| formula | symmetry | system | method | remark | result | expt. |
|---|---|---|---|---|---|---|
| Sr2Au3Si | Pmm2 | - | DFT (PBEsol) | - | formation energy from the elements -0.66 eV per atom | - |
| orthorhombic PbIr | Cmcm, orthorhombic | - | PET-OMat-S (machine-learned potential) | - | volume 21.7 Å³ per atom | PbIr (P63/mmc): volume = 19.21 Å³/atom (diffraction) |
| orthorhombic Zn<sub>2</sub>Ag<sub>2</sub>CaSrSi<sub>4</sub> | C222, orthorhombic | - | MACE-MPA-0 (machine-learned potential) | - | isotropic shear modulus μ (Hill approximation) 36.42 GPa; isotropic Young's modulus in the Voigt–Reuss–Hill (VRH) scheme 92.32 GPa; polycrystalline Poisson's ratio ν (Hill average) 0.267; polycrystalline longitudinal sound velocity 4.781 km s⁻¹; isotropic aggregate V<sub>S</sub> 2.694 km s⁻¹; elastic Debye temperature θ<sub>D</sub> 332.0 K | - |
| Ba4Zr3PbO12 | Im-3m | -0.8% uniaxial strain along [111] | DFT (PBEsol) | - | strain energy 0.602 meV/atom; σ (uniaxial, tension positive) -1.629 GPa | - |
| hexagonal AlCuAg | P-6m2, hexagonal | - | DFT (PBEsol) | - | c<sub>13</sub> 61.40 GPa; c<sub>33</sub> 230.2 GPa; c<sub>44</sub> 29.27 GPa; polycrystalline Poisson's ratio ν (Hill average) 0.327; polycrystalline longitudinal sound velocity 4.961 km s⁻¹; isotropic aggregate V<sub>S</sub> 2.517 km s⁻¹ | - |
| zinc-blende ZnS | - | +0.8% (110) biaxial strain | GW (G0W0@r2SCAN) | - | calculated min. direct gap 3.502 eV | unstrained ZnS (sphalerite, F-43m): band gap = 3.6 eV |
| Ag2CdSiSeTe3 | Cm | -3.6% biaxial strain in the (100) plane, other dimensions held | HISS | - | calculated min. direct gap 1.728 eV; strain energy 27.51 meV/atom; mean in-plane stress (negative in compression) -4.306 GPa | - |
| monoclinic Cd<sub>2</sub>ZnMgTe<sub>4</sub> | Cm, monoclinic | -3% (010) biaxial strain | GW (G0W0@r2SCAN) | - | calculated band-gap energy 2.15 eV | - |
| cubic GaMo<sub>6</sub>Ge | Pm-3, cubic | - | DFT-LDA | - | DOS within ~0.4 eV of E<sub>F</sub> 0.449 states/eV per atom; excess enthalpy over a mechanical mixture of Pm-3n Mo<sub>3</sub>Ge and Pm-3n Mo<sub>3</sub>Ga -7.357 meV/atom | - |
| triclinic SnGe<sub>3</sub>S<sub>8</sub> | P1, triclinic | - | DFT (PBEsol) | - | isotropic shear modulus μ (Hill approximation) 10.80 GPa; isotropic Young's modulus in the Voigt–Reuss–Hill (VRH) scheme 26.69 GPa; frequency of the highest optical mode at Γ in the computed cell 412.3 cm-1; excess enthalpy over a mechanical mixture of P21 SnS<sub>2</sub> and P21 GeS<sub>2</sub> -6.581 meV/atom; polycrystalline Poisson's ratio ν (Hill average) 0.236; polycrystalline longitudinal sound velocity 3.087 km s⁻¹ | - |
| orthorhombic Zn<sub>2</sub>Cd<sub>2</sub>SSe<sub>3</sub> | Amm2, orthorhombic | - | HSE06 hybrid DFT | without LO-TO splitting | highest optical phonon frequency at Γ 267 cm-1 | - |
| tetragonal HgSr<sub>2</sub>P<sub>2</sub> | I4/mmm, tetragonal | - | HSE06 hybrid DFT | - | calculated min. direct gap 1.749 eV | - |
| trigonal SrSiSO<sub>6</sub> | P312, trigonal | - | SevenNet-l3i5+D3(BJ) (machine-learned potential) | - | bulk modulus K 136 GPa | - |
| Ge5S4Se | C2/m | - | DFT (PBEsol) | - | isotropic shear modulus μ (Hill approximation) 52.14 GPa; isotropic Young's modulus in the Voigt–Reuss–Hill (VRH) scheme 125.3 GPa; polycrystalline Poisson's ratio ν (Hill average) 0.202; polycrystalline longitudinal sound velocity 5.362 km s⁻¹; isotropic aggregate V<sub>S</sub> 3.277 km s⁻¹; elastic Debye temperature θ<sub>D</sub> 400.2 K | - |
| In5GaAs2Bi4 | C2 | - | r2SCAN meta-GGA | - | formation energy from the elements -0.15 eV per atom | - |
| trigonal Ba<sub>2</sub>H<sub>3</sub>Br | P-3m1, trigonal | at the lattice parameters of Ba<sub>2</sub>H<sub>3</sub>I | HISS | - | calculated band-gap energy 3.50 eV | - |